AM05 run on Li2TaNbO6 (R3) (remark: doubtful) finished: mean electron mass = 1.22 electron masses
PET-OMAD-S (machine-learned potential) run on Sc4AlN5 (I4/mmm) finished: shear modulus (Hill average) = 166.3 GPa, Young's modulus (Hill average) = 390.3 GPa, elastic constant C11 = 426.1 GPa, elastic constant C12 = 65.97 GPa, elastic constant C13 = 102.4 GPa, elastic constant C33 = 401.4 GPa
GGA-PBEsol run on LiMg2 (P-3m1) finished: density of states within about 0.2 eV of the Fermi level = 0.439 states/eV per atom
HSE06@PBE run on SiO2 (C2), -0.75% biaxial strain in the (001) plane finished: calculated smallest direct gap = 7.516 eV [experiment: unstrained SiO2 (P42/mnm): optical gap 8.75 eV (single crystal, 290 K, optical absorption threshold)]
PBE+D3(BJ) run on PdAsSe (Immm), 5 GPa finished: density of states within about 0.2 eV of the Fermi level = 0.511 states/eV per atom
GGA-PBE run on CuPt (Pm-3m) finished: volume = 14 Å³ per atom
r²SCAN run on LaYSc2O6 (P4/mmm) finished: mean electron mass = 0.61 electron masses
GGA-PBEsol run on Cd7ZnS4Te4 (R3m), [0001] axis strained uniaxially by +2% finished: lattice constant a = 4.280 Å, lattice constant c = 86.96 Å, density = 5.384 g/cm³, mean distance to the nearest neighbour = 2.599 Å, shortest distance from Zn to its first shell of neighbours = 2.326 Å, longest distance from Zn to its first shell of neighbours = 2.540 Å